First-principles data

Ti3Fe9O16 (space group P1) by r²SCAN+U → volume 11.0 Å³ per atom
CrTaTi (space group Imma) by r²SCAN → volume 15.8 Å³ per atom
BaMgGeTe4 (space group I-4) by r²SCAN+rVV10 → volume 36.0 Å³ per atom
Nb6C (space group P-3m1) by r²SCAN → volume 16.9 Å³ per atom
NbAgS2 (space group P6_3/mmc) by r²SCAN+rVV10 → volume 18.9 Å³ per atom
potassium chlorate (KClO3) (space group P-43m) by r²SCAN → volume 21.5 Å³ per atom [observed: KClO3 (P21/m): volume = 17.05 Å³/atom (diffraction)]
Al2B5 (space group P6_3/mmc) by r²SCAN → volume 9.0 Å³ per atom
Hf2Mo2N (space group P3) by r²SCAN → volume 15.6 Å³ per atom
HfOSe (space group P2_13) by r²SCAN+rVV10 → volume 16.1 Å³ per atom
SnFeMn (space group Pnma) by r²SCAN → volume 16.2 Å³ per atom
V2Sr2O5 (space group Pnma) by r²SCAN+U → volume 13.7 Å³ per atom
Sn5Fe3La2 (space group Pmma) by r²SCAN → volume 23.7 Å³ per atom
Pd2Se3 (space group P6_3/mmc), ISPIN = 1 by r²SCAN+rVV10 → volume 18.9 Å³ per atom
NbTi3P5 (space group P-62m) by r²SCAN+rVV10 → volume 15.7 Å³ per atom
CdAuCuO (space group Pbcm) by r²SCAN → volume 13.9 Å³ per atom
Cs9(CN)2Cl7 (space group Cm) by r²SCAN → volume 32.7 Å³ per atom